At the r²SCAN level, KGaO2 [Ima2] shows an electronic permittivity of 2.93, a lowest optical vibration at Γ of -106 cm⁻¹ and a highest vibration at Γ, with the longitudinal shift of 838 cm⁻¹. According to r²SCAN, CuAu-type CuInS2 (remark: without LO-TO splitting) has a top optical phonon of 306 cm-1. In experiments on CuInS2 (I-42d), the highest zone-centre phonon is 328 cm⁻¹ (infrared spectroscopy). According to r²SCAN, Li2TlDyO4 [I-4m2] has a volume of 12.0 Å³/atom. According to r²SCAN+rVV10, CsAuSe [P63/mmc] has a volume of 31.1 Å³/atom. In the lab, CsAuSe (Cmcm) shows a volume of 35.34 Å³/atom (diffraction). At the r²SCAN level, KSn2 [Imma] shows an energy of formation of -0.23 eV/atom. According to r²SCAN, BaPd2Cd4 [P42/mnm] has a density of 8.37 g/cm³, an energy above competing phases of -28 meV/atom, a cohesive energy of 2.55 eV/atom and a states at Fermi level of 0.31 per eV per atom. According to r²SCAN+D4, ScOCl [Pmmn] has a density of 2.87 g/cm³ and an energy above competing phases of 13 meV/atom. At the r²SCAN level, Ho2O2Te [I4/mmm] (remark: 4f moments left out) shows a net moment of 0.00 μB/atom.